Calculated properties

| crystal | space group | system | method | remark | result | measured |
|---|---|---|---|---|---|---|
| intermetallic ThPd5Cd2(001) slab | I4/mmm, #139 | - | RPBE | - | adsorption energy of intact H2O (RPBE) -0.18 eV | - |
| CuBe2AlTe4 | I-42m | (102) surface | r2SCAN+rVV10 | - | ionization potential (IP) 5.15 eV | - |
| copper niobium oxide (Cu3Nb2O8) | P-1, #2 | - | DFT (r2SCAN) | - | formation enthalpy -1.88 eV/atom | - |
| Li11Nb3WO17 | Cm, #8 | - | hybrid DFT (HSE06) | - | formation enthalpy -2.32 eV/atom | - |
| lutetium aluminum boride (LuAl23B48) | R-3m, #166 | - | DFT-PBEsol | - | net magnetic moment μ 0.00 μ_B/atom | - |
| Sc2VO8P | I-4m2, #119 | - | DFT (r2SCAN) | - | formation enthalpy -3.14 eV/atom | - |
| strontium bismuth iron oxide (Sr2Bi3FeO12) | P-31m, #162 | - | hybrid DFT (HSE06) | - | net magnetic moment μ 0.00 μ_B/atom | - |
| tantalum telluride (Ta5Te4) | I4/m, #87 | - | DFT-PBEsol | - | modulus of rigidity 41 GPa; modulus of elasticity 109 GPa | - |
| thallium aluminum tungsten oxide (TlAlW2O8) | P-3m1, #164 | - | DFT (r2SCAN) | - | modulus of rigidity 29 GPa; modulus of elasticity 71 GPa | - |
| titanium niobium carbide (TiNbC2) | R-3m, #166 | - | DFT (r2SCAN) | - | net magnetic moment μ 0.00 μ_B/atom | - |
| InClF2 | P3_221, #154 | - | r2SCAN+rVV10 | - | net magnetic moment μ 0.00 μ_B/atom | - |
| Al35BeC26As | Cm, #8 | - | DFT (r2SCAN) | - | modulus of rigidity 119 GPa; modulus of elasticity 288 GPa | - |
| gallia | P-3m1, #164 | - | hybrid DFT (HSE06) | - | computed direct band gap 2.37 eV | Ga2O3 (β, C2/m): smallest direct gap = 4.9 eV (ARPES) |
| In11GdGe6Te35Se | P1, #1 | - | r2SCAN+rVV10 | the magnetic order is undecided | largest local moment 7.01 μ_B; magnetization 0.04 T; energy gain of the FM state over the most stable alternative spin configuration 0.0 meV per magnetic atom | - |
| Na2Ba3Sr3Ca2B6N12 | R-3m | - | PBEsol ΔSCF, scaled to measurement | - | estimated energy of the first Ce³⁺ 4f–5d absorption band 2.22 eV | - |
| barium strontium vanadium oxide (Ba6Sr4V6O25) | P1, #1 | O self-interstitial | DFT (r2SCAN) | - | binding energy of an extra oxygen atom to the host lattice 1.08 eV; effective volume of one added oxygen atom -6.7 Å^3; change in total magnetization of the cell upon insertion of one O atom 0.00 μ_B | - |
| intermetallic ZrZnGa2(001) slab | P4_2/mmc, #131 | - | DFT (r2SCAN) | - | γ_surf 1.46 J/m2 | - |
| cadmium aluminum oxide (Cd2Al2O5) | Cc, #9 | gap: HSE06, wavelength: 589, thickness: 500 | r2SCAN with independent particles and HSE06's gap | - | spread of the absorption onset energy E_onset between polarisations 0.87 eV; α at λ = 589 nm 0.00 per μm; theoretical maximum solar cell efficiency for a film 500 nm thick 1.5 %; ε_∞ (IPA) 3.59; constringence 30.3 | - |
| Hf5Ge2Si3O20 | I-4, #82 | - | DFT (r2SCAN) | - | computed energy gap 5.82 eV | - |
| cesium lanthanum sulfide (Cs2La2S3) | P-3m1, #164 | - | r2SCAN+rVV10 | - | calculated density 4.15 g cm⁻³; energy above the convex hull of competing phases 32 meV/atom; cohesive energy E_c 4.68 eV/atom; DOS at the Fermi level 0.40 per eV per atom | - |
| CuLuSeS | P3m1, #156 | - | DFT-PBEsol | - | bulk modulus 82 GPa | - |
| PdScO2 | R-3m | - | DFT (r2SCAN) | - | mean atomic volume 13.1 A^3/atom | - |
| scandium indium telluride (ScInTe2) | R-3m, #166 | - | DFT (r2SCAN) | - | energy above the convex hull of competing phases 25 meV/atom; DOS at the Fermi level 0.10 per eV per atom | - |
| SnIn2Pd2Rh4Mn3 | Pmmn, #59 | - | DFT (r2SCAN) | - | calculated density 10.10 g cm⁻³; energy above the convex hull of competing phases 32 meV/atom; cohesive energy E_c 4.51 eV/atom; DOS at the Fermi level 0.44 per eV per atom | - |